Computed values

pyrite-type MgTe<sub>2</sub> by r2SCAN+rVV10 → wavenumber shift per unit pressure of the highest-lying mode 9.5 cm-1/GPa, Grüneisen parameter of the highest-frequency mode 1.85, lowest Grüneisen parameter among modes from 50 cm-1 upward 0.3, volumetric elastic modulus 44 GPa
NiAl<sub>2</sub>O<sub>4</sub> [No. 74] by r2SCAN+U → wavenumber shift per unit pressure of the highest-lying mode 4.5 cm-1/GPa, Grüneisen parameter of the highest-frequency mode 1.19, lowest Grüneisen parameter among modes from 50 cm-1 upward -0.02, volumetric elastic modulus 207 GPa
1T-MoS2 [P-3m1] by r2SCAN+rVV10 → wavenumber shift per unit pressure of the highest-lying mode 2.0 cm-1/GPa, Grüneisen parameter of the highest-frequency mode 0.20, lowest Grüneisen parameter among modes from 50 cm-1 upward 0.2, volumetric elastic modulus 40 GPa [lab value: MoS2 (P63/mmc): bulk modulus = 53.4 GPa (powder, energy-dispersive synchrotron XRD in a diamond anvil cell)]
La<sub>3</sub>Rh<sub>4</sub>Ge<sub>4</sub> [No. 71] by r2SCAN → wavenumber shift per unit pressure of the highest-lying mode 4.5 cm-1/GPa, Grüneisen parameter of the highest-frequency mode 2.10, lowest Grüneisen parameter among modes from 50 cm-1 upward 1.1, volumetric elastic modulus 117 GPa
NiAs-type BaO [P63/mmc] by r2SCAN → wavenumber shift per unit pressure of the highest-lying mode 6.4 cm-1/GPa, Grüneisen parameter of the highest-frequency mode 1.10, lowest Grüneisen parameter among modes from 50 cm-1 upward 0.99, volumetric elastic modulus 74 GPa [lab value: BaO (Fm-3m): bulk modulus = 68.5 GPa]
Sc<sub>3</sub>N<sub>2</sub> [No. 164] by r2SCAN → wavenumber shift per unit pressure of the highest-lying mode 4.1 cm-1/GPa, Grüneisen parameter of the highest-frequency mode 0.98, lowest Grüneisen parameter among modes from 50 cm-1 upward 0.72, volumetric elastic modulus 128 GPa
SrAl2Ge2 [P-3m1] by r2SCAN → wavenumber shift per unit pressure of the highest-lying mode 5.9 cm-1/GPa, Grüneisen parameter of the highest-frequency mode 1.15, lowest Grüneisen parameter among modes from 50 cm-1 upward 0.9, volumetric elastic modulus 61 GPa
BaAg [No. 62] by r2SCAN → wavenumber shift per unit pressure of the highest-lying mode 6.8 cm-1/GPa, Grüneisen parameter of the highest-frequency mode 1.70, lowest Grüneisen parameter among modes from 50 cm-1 upward 0.5, volumetric elastic modulus 23 GPa
6H-perovskite Ba<sub>3</sub>MgRu<sub>2</sub>O<sub>9</sub> by r2SCAN → wavenumber shift per unit pressure of the highest-lying mode 6.8 cm-1/GPa, Grüneisen parameter of the highest-frequency mode 1.04, lowest Grüneisen parameter among modes from 50 cm-1 upward -0.42, volumetric elastic modulus 118 GPa
Mg<sub>4</sub>TeSe<sub>2</sub>S [No. 115] by r2SCAN+rVV10 → wavenumber shift per unit pressure of the highest-lying mode 6.0 cm-1/GPa, Grüneisen parameter of the highest-frequency mode 0.85, lowest Grüneisen parameter among modes from 50 cm-1 upward -1.9, volumetric elastic modulus 49 GPa
Ga4Sb3As [P-43m] by r2SCAN+rVV10 → wavenumber shift per unit pressure of the highest-lying mode 5.4 cm-1/GPa, Grüneisen parameter of the highest-frequency mode 1.34, lowest Grüneisen parameter among modes from 50 cm-1 upward -1.6, volumetric elastic modulus 59 GPa
Mg<sub>3</sub>HgTe<sub>4</sub> [No. 215] by r2SCAN+rVV10 → wavenumber shift per unit pressure of the highest-lying mode 8.6 cm-1/GPa, Grüneisen parameter of the highest-frequency mode 1.26, lowest Grüneisen parameter among modes from 50 cm-1 upward -2.5, volumetric elastic modulus 40 GPa